DFT results

DFT (PBEsol) gives SiC2 (P-3m1) (-0.5% equibiaxial strain in (0001)) an ε⊥ (normal to the (0001) plane) of 0.146 %.

DFT (PBEsol) gives W2MoGe2Si4 (Cm) (uniaxial [010] strain of -4.5%) a first-shell Ge bond distance (max.) of 2.697 Å and a mean transverse normal strain of 1.085 %.

DFT (PBEsol) predicts that Si2GeO6 (C222) has a conduction-band effective mass of 0.54 m0.

r2SCAN meta-GGA gives Pb2HfTiO6 (P4mm) a theoretical electronic band gap of 2.88 eV.

r2SCAN meta-GGA predicts that 2H-AgGaO2 has a theoretical minimum direct band gap of 2.108 eV. Measurements on AgGaO2 (β, cristobalite structure, Pna21) find a band gap of 2.18 eV.

SevenNet-0 (machine-learned potential) predicts that Hf2SSeTe2 (C2/m) has a bulk modulus B of 27 GPa.

DFT (PBEsol) predicts that Sc2Fe17C3 (R-3m) (uniaxial [0001] strain of +2.4%) has a mean transverse normal strain of -0.466 %.

PET-OMat-S (machine-learned potential) gives CaMoO3 (Cmcm) (-4.5% equibiaxial strain in (001)) (remark: doubtful: it relaxed to a cell whose proportions differ from the given one's by over 8%) a mean atomic volume of 11.5 Å³/atom. In experiments on unstrained CaMoO3 (Pnma), the volume is 11.84 Å³/atom (diffraction).